Calculated properties

formula & space group & method & atomic volume [Å³ per atom] & measured \\
\hline
IrB2 & Pmmn & r2SCAN & 9.6 & - \\
LiYS₂ & R3̄m & r2SCAN+SOC & 20.4 & - \\
corundum-type Ga₂O₃ & - & r2SCAN & 9.7 & Ga2O3 (C2/m): volume 10.44 Å³/atom (273 K, diffraction) \\
Co₂Ni₇PtPd₂ & I4mm & r2SCAN & 11.8 & - \\
Zr8SnSi3Ge4 & Cm & r2SCAN & 18.9 & - \\
BeZnTe₂ & I4̄2d & r2SCAN+SOC & 25.4 & - \\
Ba2Sc2Au2Te5Se & Pm & PET-MAD-S 1.6 (machine-learned potential) & 30.5 & - \\
Ag2ZnAsS4 & I-4 & r2SCAN & 22.2 & - \\